Calculated properties

Formula & Space group & Functional & Average volume per atom [Å³ per atom] & experimental value \\
\hline
In$_3$GaN$_4$ & I$\bar{4}$2m, tetragonal & LAK & 15.0 & - \\
zircon-type neodymium chromate(V) & - & MACE-MPA-0 (machine-learned potential) & 14.9 & volume = 14.26 Å³/atom (diffraction) \\
Mg$_2$Zn$_2$Se$_3$Te & Cm, monoclinic & r2SCAN+D3(BJ) & 25.6 & - \\
Pb$_5$S$_3$Se$_2$ & I4/mmm, tetragonal & GGA-PBEsol & 26.8 & - \\
BaYBi & I4/mmm & GGA-PBEsol & 36.1 & - \\
hafnium disulfide & Fd$\bar{3}$m, cubic & GGA-PBEsol & 22.2 & - \\
rock-salt CaSe & Fm-3m & DFT-LDA & 24.4 & - \\
Cu3In2 & P-3m1 & r2SCAN+rVV10 & 16.4 & - \\
Sb$_2$SeTe$_2$ & P2/m, monoclinic & r2SCAN+D3(BJ) & 30.9 & Sb2SeTe2 (R-3m): volume = 30.32 Å³/atom (302 K, diffraction) \\
CuIn & P6/mmm, hexagonal & GGA-PBEsol & 18.1 & - \\
MoSeTe & Pnnm, orthorhombic & rVV10 & 24.0 & - \\
La3NPSb & P21/m & r²SCAN & 30.8 & - \\
Sc3PtNi2 & P4/mmm & MACE-MPA-0 (machine-learned potential) & 16.6 & - \\
Ni3Ge & I4/mmm & PET-OMat-S (machine-learned potential) & 11.4 & - \\
VFe$_2$SnPb$_2$ & Amm2, orthorhombic & GGA-PBEsol & 19.0 & - \\
BaCaZnN2 & I4mm & HSE & 19.8 & - \\